Calculated properties

| crystal | space group | system | observed | functional | remark | IP [eV] |
|---|---|---|---|---|---|---|
| cadmium(II) telluride (CdTe) | - | (110) surface plane, t_film = 9.2 Å | ionisation energy = 5.8 eV ((110) face) | HSE06@PBE | - | 5.67 |
| GaInAsSb(11-20) | P3m1 | t_film = 6.5 Å | - | GGA-PBE | - | 4.90 |
| Mo2Te3S | Cm | atomically thin sheet, layer count 1 | - | HSE06@PBE | doubtful | 4.87 |
| orthorhombic germanium(II) sulfide | - | atomically thin sheet, layer count 1 | GeS (orthorhombic layered, Pnma): ionisation energy = 5.74 eV (XPS) | HSE06@PBE | - | 5.32 |
| SrCuSb | P63/mmc | (11-20) surface, 8.9 Å film | - | WC | - | 3.50 |
| Al2SeS | R3m | atomically thin sheet, layer count 1 | - | optB88-vdW | doubtful | 6.30 |
| Al2PSb(11-20) | P3m1 | t_film = 4.1 Å | - | HSE06@PBE | - | 5.87 |
| orthorhombic magnesium silicon nitride(010) | - | t_film = 12.9 Å | - | GGA-PBEsol | - | 5.53 |
| MgZnO2(11-20) | R-3m | t_film = 9.0 Å | - | GGA-PBE | - | 4.42 |
| CaTe | - | (110) film, about 9 Å thick, with Zn for the outermost Ca | - | GGA-PBEsol | - | 5.60 |
| stranskiite (CuZn2As2O8) | - | (001) surface plane, t_film = 18.8 Å | - | r²SCAN+D3(BJ) | - | 7.63 |
| CdI2-type anhydrous magnesium chloride | - | atomically thin sheet, layer count 1 | - | rVV10 | - | 8.30 |